DFT results

trigonal Sn₃TiS₄Se₄ (P3m1), -2% uniaxial strain along [0001] by PBE+D3(BJ) → cell volume per atom 22.7 Å³ per atom
hexagonal intermetallic IrRhPt₆ (P-6m2) by DFT-PBEsol → DOS near EF (about ±0.2 eV) 1.824 states/eV per atom
Mg3Zn5O8 (Pm) by PW91 → computed direct gap Eg,dir 1.647 eV
ScInGa2O6 (R3), +1.5% biaxial strain in the (0001) plane, other dimensions held by DFT-r2SCAN → electron band mass 0.29 mₑ
rhombohedral Na₅Cl₄Br (R-3m), -0.75% biaxial strain in the (0001) plane by DFT-PBEsol → static dielectric constant κ 5.9
rhombohedral AlIn₄P₃As₂ (R3m), -2.4% biaxial strain in the (0001) plane, other dimensions held by DFT-PBE → directionally averaged hole effective mass (harmonic mean) 0.130 mₑ, strain-induced change in total energy 14.55 meV/atom, ⟨σ∥⟩ (tension positive) -3.851 GPa
cubic boron nitride (F-43m), +2% biaxial strain in the (001) plane, other dimensions held by GW (G0W0@PBE) → computed direct gap Eg,dir 10.52 eV [expt.: BN (hexagonal (layered), P63/mmc): smallest direct gap 6.42 eV (film, 300 K, photocurrent excitation spectroscopy)]
monoclinic Ge₅SiN₈ (Pm) by DFT-PBE → computed band gap 2.55 eV
orthorhombic intermetallic RuCoNiAl₆ (Imm2) by PET-OMat-S (machine-learned potential) → cell volume per atom 15.8 Å³ per atom
rhombohedral LaYAl₂O₆ (lanthanum yttrium aluminum oxide) (R32) by DFT-HSE06 → computed band gap 6.33 eV
NbWMo5 (Fmm2), -1.6% uniaxial strain along [001] by DFT-PBE → DOS near EF (about ±0.2 eV) 0.527 states/eV per atom
TiCoIrAl (Pmmm) by LAK → DOS near EF (about ±0.2 eV) 0.353 states/eV per atom, avg. Fermi velocity vF 4.804 10⁵ m/s
Na3CuCl4 (P-43m) by MACE-MPA-0 (machine-learned potential) → lowest optical-branch frequency at the BZ center (negative for an imaginary mode) 60.55 cm⁻¹
rhombohedral Mn₅S₄Se (R3m) by MACE-MPA-0 (machine-learned potential) → ΔEf -0.49 eV per atom
rutile tantalum(IV) oxide by SevenNet-0 (machine-learned potential) → cell volume per atom 12.0 Å³ per atom [expt.: TaO2 (I41/a): volume 11.31 Å³/atom (diffraction)]
AuGaSSe (Cm), +1% biaxial strain in the (001) plane by PBE+D4 → computed band gap 0.00 eV
cubic ZnCd₃Te₄ (zinc cadmium telluride) (P-43m) by DFT-PBE → unit-cell parameter a 6.487 angstrom, crystallographic density Dx 5.554 g/cm^3, mean NN distance 2.753 angstrom
hexagonal BaVSe₃ (barium vanadium selenide) (P6₃/mmc), no spin by DFT-PBEsol (remark: doubtful: it includes the strain energy of another functional's geometry) → energy relative to the solution obtained from ferromagnetic initial spins 63.96 meV per V atom
monoclinic Ge₆SSe₃Te₂ (C2/m) by DFT-PBEsol → cell volume per atom 22.4 Å³ per atom
tetragonal Pb₃Nb₂SnO₉ (lead niobium tin oxide) (P4mm) by DFT-PBEsol → crystallographic density Dx 8.233 g/cm^3, mean NN distance 2.113 angstrom, unit-cell parameter a 3.991 angstrom, length of lattice vector c 13.55 angstrom, average distance from the Nb site to its first coordination shell 1.993 angstrom
NbFeCoSi (F-43m), +1.5% uniaxial strain along [110] by DFT-PBEsol → total magnetic moment per atom 0.49 Bohr magnetons per atom
ZrMoS4 (P-6m2) by PBE+D3(BJ) → unit-cell parameter a 3.335 angstrom, length of lattice vector c 12.00 angstrom, crystallographic density Dx 4.531 g/cm^3, mean NN distance 2.483 angstrom
ScGe2SbTe5 (P3m1), +3% biaxial strain in the (0001) plane by rev-vdW-DF2 → lattice strain Δd/d0 of the (0001) planes -2.451 %
tetragonal ScAuGe (scandium gold germanide) (P4/nmm) by WC → DOS near EF (about ±0.4 eV) 0.509 states/eV per atom
tetragonal TaBaAsO₂ (P4/mmm) by TPSS → cell volume per atom 18.1 Å³ per atom
face-centered cubic gold by DFT-PBE → elastic constant C44 26.76 GPa [expt.: C44 40 GPa (single crystal)]
Cd3HgSTe3 (Pm) by DFT-r2SCAN → computed direct gap Eg,dir 0.242 eV
MoNi4 (I4/m) by DFT-PBE → cell volume per atom 11.7 Å³ per atom [expt.: volume 11.66 Å³/atom (diffraction)]
tetragonal intermetallic Y₂MnFePb₂ (P-4m2) by PET-OMat-S (machine-learned potential) → ΔEf -0.15 eV per atom
hexagonal zirconium(III) nitride (P6₃/mmc), +0.75% biaxial strain in the (10-10) plane by revPBE → DOS near EF (about ±0.2 eV) 0.285 states/eV per atom
orthorhombic HfSnO₄ (hafnium tin oxide) (Cmmm), +2.4% biaxial strain in the (001) plane, other dimensions held by DFT-PBEsol → mean NN distance 2.091 angstrom, minimum first-shell distance around Sn 2.100 angstrom, largest Sn–ligand distance in the first coordination shell 2.132 angstrom
NiCdO4 (Imma), at 9 GPa by DFT (LDA) → computed band gap 0.00 eV